Ac4OsCI2 in P-3m1
functional: r2SCAN meta-GGA
modulus of elasticity in shear: 21 GPa
E: 54 GPa

MgSnVO₃F₃ in P2₁
functional: r2SCAN meta-GGA
ΔEf: -2.87 eV/atom

Ba₃Sb₂ in Fddd
functional: HSE06 hybrid DFT
average volume per atom: 56.6 A^3/atom

PdPo7O16 in P-1
functional: r2SCAN meta-GGA
computed E_gap: 0.91 eV

Ca2N in R-3m
functional: r2SCAN meta-GGA
ΔEf: -0.89 eV/atom

Li₂Mg₁₂ScAlO₁₆ in Pmmm
functional: r²SCAN+rVV10
net magnetic moment μ: 0.00 μB/atom

Si7C in P-43m
functional: r2SCAN meta-GGA
mass density: 2.51 g/cm³
formation energy ΔEcp relative to the most competing phases: 260 meV/atom
N(EF): 0.02 per eV per atom

BaOs2P2 in I4/mmm, (001) surface
functional: r2SCAN meta-GGA
E_surf: 0.74 J m⁻²

HgCdS2 in P-4m2, temperature: 300, grain: 50
functional: Boltzmann equation in PET-MAD, on a structure that the potential relaxed and DFT didn't
wave-like tunneling fraction of κL at 300 K from the Boltzmann transport equation with a machine learning potential: 12.29 %
four-phonon scattering fraction for heat-carrying phonons at 300 K (BTE, MLIP): 42.9 %
phonon MFP at 50% of cumulative κL at 300 K from the Boltzmann transport equation with an MLIP: 5.5 nm
MLIP lattice thermal conductivity in the a direction at 300 K from the phonon BTE: 1.01 W m-1 K-1
MLIP-based phonon thermal conductivity in the b direction at 300 K from Boltzmann transport theory: 1.01 W m-1 K-1
c-axis κ_lat at 300 K from Boltzmann transport with a machine-learned force field: 0.66 W m-1 K-1

GeW2O6 in P42/mnm, temperature: 300
functional: HSE06 hybrid DFT
lattice thermal conductivity (LTC) along the highest-LTC direction, HSE06-BTE, 300 K: 23.76 W m-1 K-1
HSE06-BTE average κ_lat at 300 K with no isotope scattering: 21.45 W m-1 K-1
4-phonon scattering normalised by total scattering for heat-transporting modes at 300 K (phonon Boltzmann equation, HSE06 hybrid DFT): 3.9 %
Λ50 at 300 K (phonon BTE, HSE06): 70.0 nm
κph(300 K) along a from HSE06 Boltzmann transport calculations: 19.70 W m-1 K-1
κph,b (300 K, HSE06 BTE): 19.70 W m-1 K-1

Th2Te5 in C2/m
functional: r²SCAN+D4
ΔEf: -1.28 eV/atom

KGaGe3As2 in R3m, temperature: 300
functional: Boltzmann equation in PET-MAD, on a structure that the potential relaxed and DFT didn't
wave-like tunneling fraction of κL at 300 K from the Boltzmann transport equation with a machine learning potential: 2.09 %
four-phonon scattering fraction for heat-carrying phonons at 300 K (BTE, MLIP): 10.8 %
phonon MFP at 50% of cumulative κL at 300 K from the Boltzmann transport equation with an MLIP: 23.7 nm
MLIP lattice thermal conductivity in the a direction at 300 K from the phonon BTE: 6.71 W m-1 K-1
MLIP-based phonon thermal conductivity in the b direction at 300 K from Boltzmann transport theory: 6.71 W m-1 K-1
c-axis κ_lat at 300 K from Boltzmann transport with a machine-learned force field: 2.04 W m-1 K-1

Ga2Al6P6S3 in Cmc21
functional: r²SCANh, of the electrons alone, at long wavelengths
refractive index anisotropy (Δn): 0.110
refraction index: 2.525

NaMg₂AlS₄ in Pmn2₁
functional: r²SCAN+rVV10
ΔEf: -1.52 eV/atom

Pt₃Pb₂Sb in Cmcm
functional: r2SCAN meta-GGA
net magnetic moment μ: 0.00 μB/atom

β-FeSO₄
functional: r²SCAN+U
mass density: 3.53 g/cm³
formation energy ΔEcp relative to the most competing phases: -63 meV/atom
experiment: FeSO4 (α, CrVO4 type, Cmcm): density 3.65 g/cm³ (powder, X-ray density)

Li₂Mg₃SnS₆ in C2/m
functional: r2SCAN meta-GGA
mass density: 3.08 g/cm³
formation energy ΔEcp relative to the most competing phases: 39 meV/atom
crystal binding energy relative to isolated atoms: 3.76 eV/atom

Pb₂PoTe in Fd3̄m, temperature: 300, bands: hse06, carriers: holes, doping: 19
functional: strained cells' levels (r²SCAN, without spin-orbit coupling)
hole deformation potential: 2.6 eV

NaMgN in R3m, (101̄7) slab
functional: r²SCAN+rVV10
remark: may be polar
E_surf: 0.97 J m⁻²

RuAsSe in P21/c, carriers: holes, per-atom: 0.1
functional: r2SCAN meta-GGA
SC transition temperature (r2SCAN, hole-doped, 0.1 h⁺/atom): 10.1 K
r2SCAN superconducting transition temperature from anisotropic theory with 0.1 holes per atom: 10.8 K
e-ph coupling parameter for 0.1 doped holes per atom using the r²SCAN functional: 0.89
logarithmic average frequency of the Eliashberg function α²F(ω) from r2SCAN with 0.1 doped holes per atom: 15.3 meV

SnGe₂Te₃ in P3m1, temperature: 300
functional: Boltzmann equation in r²SCAN+rVV10
average κL at 300 K (BTE, r2SCAN): 1.87 W m-1 K-1
κ_lat along the lowest-conductivity axis (T = 300 K, BTE, r²SCAN): 1.29 W m-1 K-1
lattice thermal conductivity anisotropy ratio κ_max/κ_min at 300 K (BTE, r2SCAN): 1.67
mean ratio of phonon line width to phonon frequency at 300 K (DFT-BTE, r2SCAN): 2.30 %
Wigner coherence term as a fraction of the total lattice thermal conductivity at 300 K (r2SCAN, Boltzmann transport): 10.00 %

Ba₂LaNbO₆ in C2/m
functional: r²SCANh
average volume per atom: 16.1 A^3/atom
experiment: volume 15.61 Å³/atom (300 K, diffraction)

La₄InO₃ in P6₃/mmc
functional: r²SCAN, from the optical spectrum
ωp,intra: 2.91 eV

Nb₃TeBr₃Cl₄ in P3m1
functional: r²SCAN+D4
mass density: 4.47 g/cm³
formation energy ΔEcp relative to the most competing phases: 26 meV/atom